Simulation summary

With DFT (r2SCAN), we obtain for La3InO6 in R-3 a clamped-ion dielectric permittivity ε(∞) of 4.05, a frequency of the softest optical mode at the Brillouin-zone center of 72 1/cm and a maximum zone-center phonon frequency with LO-TO splitting of 560 1/cm.
With HSE06, on the structure from r2SCAN+U, we obtain for CaNdNiTaO₆ in Pc, monoclinic a clamped-ion dielectric permittivity ε(∞) of 4.29.
With DFT (r2SCAN), we obtain for ZnSc₃InGa₄TiO₁₅ in C2/m, monoclinic a clamped-ion dielectric permittivity ε(∞) of 4.03, a frequency of the softest optical mode at the Brillouin-zone center of 34 1/cm and a maximum zone-center phonon frequency with LO-TO splitting of 864 1/cm.
Calculations on AcTaO₄ in Cmc2₁, orthorhombic with DFT (r2SCAN) yield a clamped-ion dielectric permittivity ε(∞) of 4.53, a frequency of the softest optical mode at the Brillouin-zone center of 36 1/cm, a maximum zone-center phonon frequency with LO-TO splitting of 824 1/cm and a mean infrared-active phonon frequency of 85 1/cm.
With DFT (r2SCAN), we obtain for AcNbO4 in I41/a a clamped-ion dielectric permittivity ε(∞) of 4.02, a frequency of the softest optical mode at the Brillouin-zone center of 80 1/cm and a maximum zone-center phonon frequency with LO-TO splitting of 821 1/cm.
With DFT (r2SCAN), we obtain for Hf₃SnO₈ in Cmmm, orthorhombic a clamped-ion dielectric permittivity ε(∞) of 4.28, a frequency of the softest optical mode at the Brillouin-zone center of 89 1/cm and a maximum zone-center phonon frequency with LO-TO splitting of 792 1/cm.
Calculations on LaSc(BO3)2 in P21/m with DFT (r2SCAN) yield a clamped-ion dielectric permittivity ε(∞) of 3.77, a frequency of the softest optical mode at the Brillouin-zone center of -54 1/cm and a maximum zone-center phonon frequency with LO-TO splitting of 1474 1/cm.
With DFT (r2SCAN), we obtain for NdThTaSiO8 in C2 a clamped-ion dielectric permittivity ε(∞) of 4.13, a frequency of the softest optical mode at the Brillouin-zone center of 90 1/cm and a maximum zone-center phonon frequency with LO-TO splitting of 952 1/cm.
With hybrid DFT (HSE06), we obtain for Lu₂Hf₂O₇ in Ama2, orthorhombic a clamped-ion dielectric permittivity ε(∞) of 4.00, a frequency of the softest optical mode at the Brillouin-zone center of 55 1/cm and a maximum zone-center phonon frequency with LO-TO splitting of 832 1/cm.
With hybrid DFT (HSE06), we obtain for V3(PO4)2 in P21/c a clamped-ion dielectric permittivity ε(∞) of 3.10, a frequency of the softest optical mode at the Brillouin-zone center of 112 1/cm and a maximum zone-center phonon frequency with LO-TO splitting of 1175 1/cm.
Calculations on Bi₂GeTeO₈ in P1̄, triclinic with DFT (r2SCAN) yield a clamped-ion dielectric permittivity ε(∞) of 5.19, a frequency of the softest optical mode at the Brillouin-zone center of 54 1/cm and a maximum zone-center phonon frequency with LO-TO splitting of 765 1/cm.
Calculations on Ca₂LaGa₃HfSi₂O₁₄ in C2, monoclinic with hybrid DFT (HSE06) yield a clamped-ion dielectric permittivity ε(∞) of 3.18, a frequency of the softest optical mode at the Brillouin-zone center of 51 1/cm and a maximum zone-center phonon frequency with LO-TO splitting of 1036 1/cm.
With DFT (r2SCAN), we obtain for 2H-WS₂ a clamped-ion dielectric permittivity ε(∞) of 10.65. Measurements on WS2 (3R, R3m) find an electronic permittivity of 19 (in the basal plane, 298 K, derived from reflectance at 0.83 um).
With DFT (r2SCAN), we obtain for Rb₄Tl₂PbHg₈CdS₁₆ in F222, orthorhombic a clamped-ion dielectric permittivity ε(∞) of 5.75.
With DFT (r2SCAN), we obtain for BaVO₂(AsO₄) in P2₁/c, monoclinic a clamped-ion dielectric permittivity ε(∞) of 3.57, a frequency of the softest optical mode at the Brillouin-zone center of 48 1/cm and a maximum zone-center phonon frequency with LO-TO splitting of 993 1/cm.
With DFT (r2SCAN), we obtain for Nd₂MgHfO₆ in P2₁/c, monoclinic a clamped-ion dielectric permittivity ε(∞) of 4.22, a frequency of the softest optical mode at the Brillouin-zone center of 80 1/cm and a maximum zone-center phonon frequency with LO-TO splitting of 693 1/cm.
With hybrid DFT (HSE06), we obtain for Ca3Ga3TaSi2O14 in P321 a clamped-ion dielectric permittivity ε(∞) of 3.13, a frequency of the softest optical mode at the Brillouin-zone center of 49 1/cm and a maximum zone-center phonon frequency with LO-TO splitting of 1050 1/cm.
Calculations on Gd₂O₂(SeO₄) in C2/c, monoclinic with HSE06, on the structure from r2SCAN yield a clamped-ion dielectric permittivity ε(∞) of 3.75.
Calculations on SrAcAlTiO₆ in F4̄3m, cubic with hybrid DFT (HSE06) yield a clamped-ion dielectric permittivity ε(∞) of 4.35, a frequency of the softest optical mode at the Brillouin-zone center of 87 1/cm and a maximum zone-center phonon frequency with LO-TO splitting of 802 1/cm.
Calculations on CaLa₂ZrO₆ in P2₁/c, monoclinic with hybrid DFT (HSE06) yield a clamped-ion dielectric permittivity ε(∞) of 4.03, a frequency of the softest optical mode at the Brillouin-zone center of 73 1/cm and a maximum zone-center phonon frequency with LO-TO splitting of 667 1/cm.
With hybrid DFT (HSE06), we obtain for perovskite GdGaO₃ a clamped-ion dielectric permittivity ε(∞) of 4.17, a frequency of the softest optical mode at the Brillouin-zone center of 89 1/cm and a maximum zone-center phonon frequency with LO-TO splitting of 685 1/cm.
With DFT (r2SCAN), we obtain for LaHfTaO₆ in P312, trigonal a clamped-ion dielectric permittivity ε(∞) of 4.12, a frequency of the softest optical mode at the Brillouin-zone center of 69 1/cm and a maximum zone-center phonon frequency with LO-TO splitting of 740 1/cm.
With HSE06, on the structure from r2SCAN, we obtain for Ba₃Ir₂O₉ in P3̄m1, trigonal a clamped-ion dielectric permittivity ε(∞) of 5.41.
Calculations on monoclinic LaTaO₄ with DFT (r2SCAN) yield a clamped-ion dielectric permittivity ε(∞) of 4.73, a frequency of the softest optical mode at the Brillouin-zone center of 29 1/cm and a maximum zone-center phonon frequency with LO-TO splitting of 865 1/cm. As measured, it has an electronic permittivity of 4.63 (monoclinic P21/c, ceramic, 300 K, infrared reflectivity fit).